First-principles data

Within LDA, MgO (Fm-3m) is found to have a reciprocal of the direction-averaged inverse hole effective mass of 0.842 m₀.
Within PBEsol, Co$_2$ZrSnH$_6$ (Amm2) (+0.8% equibiaxial strain in (001)) is found to have a cell volume per atom of 9 Å³ per atom.
LaMoP$_3$ (Ama2) (at 2 GPa) was studied in PBEsol, where its a equals 4.153 Å, its b equals 14.31 Å, its unit-cell edge length c equals 7.336 Å, its volumetric mass density equals 4.995 g cm⁻³, its ⟨d$_{NN}$⟩ equals 2.447 Å and its minimum first-shell coordination distance d$_{min}$ of P equals 2.338 Å.
Within PBEsol, PtNiSi (F$\bar{4}$3m) (-3% equibiaxial strain in (110)) (remark: doubtful) is found to have a total energy per atom referenced to zero strain of 22.42 meV per atom.
Within PBE+D3(BJ), Ta$_3$VTe$_8$ (P3m1) is found to have a volumetric mass density of 8.954 g cm⁻³, a ⟨d$_{NN}$⟩ of 2.760 Å, an a of 3.627 Å, a unit-cell edge length c of 26.29 Å and a mean distance between the tellurium site and the 3 closest atoms of 2.761 Å.
Experimentally, InGaZnO4 (amorphous) has a density of 5.9 g/cm³ (film, X-ray reflectivity). indium gallium zinc oxide (R3m) was studied in PBE, where its a equals 3.361 Å, its unit-cell edge length c equals 26.15 Å, its volumetric mass density equals 6.114 g cm⁻³, its ⟨d$_{NN}$⟩ equals 2.012 Å, its minimum first-shell coordination distance d$_{min}$ of In equals 2.218 Å and its distance from indium to the furthest atom in its first coordination sphere equals 2.222 Å.
Within PBE, CeRuPO (P4/nmm) (at 5 GPa) is found to have a maximum spin magnetic moment on a single atom of 1.009 Bohr magnetons.
Within rev-vdW-DF2, Ta$_2$TiC$_3$ (P$\bar{3}$m1) (-1.2% uniaxial strain parallel to [0001]) is found to have a theoretical bandgap of 0.0 eV.
An isolated sheet of Pt$_2$SSe$_3$ (biaxial strain ε$_∥$ = -2%) was studied in PBEsol, where its total energy per atom referenced to zero strain equals 9.988 meV per atom and its average in-plane stress σ$_{2D}$ (+ tensile, − compressive) equals -2.078 N/m.
Within r2SCAN, In$_5$ScN$_6$ (P31m) is found to have a second-order elastic constant C$_{13}$ of 98.79 GPa, a second-order elastic constant C$_{33}$ of 212.4 GPa, a second-order elastic constant C$_{44}$ of 50.59 GPa, a polycrystalline Poisson's ratio ν (Hill average) of 0.332, a polycrystalline longitudinal sound velocity of 5.807 km/s and a v$_t$ (polycrystal) of 2.910 km/s.
ZnReS$_4$ (P2/m) was studied in PET-OMat-S (machine-learned potential), where its enthalpy of formation equals -0.2 eV atom⁻¹.
Ge$_2$SiC (P$\bar{4}$m2) was studied in PBEsol, where its cell volume per atom equals 16 Å³ per atom.
Within revPBE, FeMoPSb (Pm) (remark: doubtful: it includes the strain energy of another functional's geometry) is found to have an enthalpy of formation of -0.1 eV atom⁻¹.
Ge3SiO8 (C2) (+0.8% biaxial strain in the (010) plane) was studied in PBE, where its theoretical min. direct gap equals 3.607 eV.
Hf4Ta3 (Imm2) (at 3 GPa) was studied in LDA, where its distance from hafnium to the furthest atom in its first coordination sphere equals 3.107 Å and its relative volume change equals -1.956 %.
WMoO$_5$ (Amm2) (under biaxial strain of +3.6% in the (001) plane, other dimensions fixed) was studied in SevenNet-0 (machine-learned potential), where its total energy per atom referenced to zero strain equals 45.73 meV per atom and its average in-plane normal stress (+ tensile, − compressive) equals 13.28 GPa.
FeNi$_5$ (P$\bar{3}$m1) (+1.2% uniaxial strain parallel to [0001]) was studied in PBE, where its mean lateral strain ε$_{lat}$ equals -0.259 %.
Within PBE, Ba$_3$SnNb$_2$O$_9$ (P$\bar{3}$m1) is found to have a theoretical bandgap of 1.2 eV.
WMo$_2$VSe$_8$ (P$\bar{6}$m2) (under biaxial strain of +1.5% in the (0001) plane, other dimensions fixed) was studied in PBE+D3(BJ), where its net magnetic moment μ equals 0.1 μB per atom.
Within PET-OMat-S (machine-learned potential), CoAgCu$_2$ (P2/m) is found to have a cell volume per atom of 13 Å³ per atom.
SnSiN$_2$O (Cc) was studied in r2SCAN, where its enthalpy of formation equals -1.0 eV atom⁻¹.
HfTiGe$_2$O$_8$ (I$\bar{4}$m2) (in the HfSnGe$_2$O$_8$ lattice) was studied in LDA, where its theoretical bandgap equals 2.4 eV.
Within SevenNet-l3i5 (machine-learned potential), NbSi7C8 (R3m) is found to have a second-order elastic constant C$_{44}$ of 73.31 GPa, a polycrystalline Poisson's ratio ν (Hill average) of 0.278, a polycrystalline longitudinal sound velocity of 9.556 km/s, a v$_t$ (polycrystal) of 5.297 km/s and a Debye temperature derived from elastic moduli of 791.1 K.
Within PBE, ScSr2TaO6 (Pmm2) is found to have an enthalpy of formation of -3.1 eV atom⁻¹.
Within PET-OMAD-S (machine-learned potential), ZrWN (P4/nmm) is found to have a lowest zone-center optical phonon frequency (negative if imaginary) of 55.28 cm⁻¹.
Ta$_{10}$Ge$_3$Si$_3$ (Fmm2) was studied in PET-OMat-S (machine-learned potential), where its Hill shear modulus equals 103.8 GPa, its Young's modulus E in the Hill approximation equals 265.7 GPa, its polycrystalline Poisson's ratio ν (Hill average) equals 0.280, its polycrystalline longitudinal sound velocity equals 5.051 km/s, its v$_t$ (polycrystal) equals 2.790 km/s and its Debye temperature derived from elastic moduli equals 364.0 K.
Within rigid-ion Morse (force field), GeSiO$_4$ (I$\bar{4}$) (+2% uniaxial strain parallel to [001]) (remark: doubtful) is found to have a cell volume per atom of 19 Å³ per atom.
Within SevenNet-0 (machine-learned potential), W$_2$MoSi$_6$ (Fmmm) is found to have an enthalpy of formation of -0.5 eV atom⁻¹.
As measured, AgAsSe2 (phase not stated) has a formation enthalpy of -54.4 kJ/mol (298 K, EMF). Within PBEsol, AgAsSe2 (R-3m) is found to have an enthalpy of formation of -0.1 eV atom⁻¹.
Experimentally, HfO2 (P21/c) has a formation enthalpy of -3.9547 eV/atom (monoclinic, 298 K). monoclinic hafnium dioxide (P2$_1$/c) was studied in vdW-DF-C09, where its enthalpy of formation equals -3.8 eV atom⁻¹.
LiInO2 (I41/amd) (+2.4% biaxial strain in the (001) plane, other dimensions held) was studied in RPBE, where its total energy per atom referenced to zero strain equals 10.71 meV per atom and its average in-plane normal stress (+ tensile, − compressive) equals 5.503 GPa.
In experiments on V3Si (Pm-3n), the volume is 13.15 Å³/atom (diffraction). Within LDA, A15 trivanadium silicide is found to have a cell volume per atom of 12 Å³ per atom.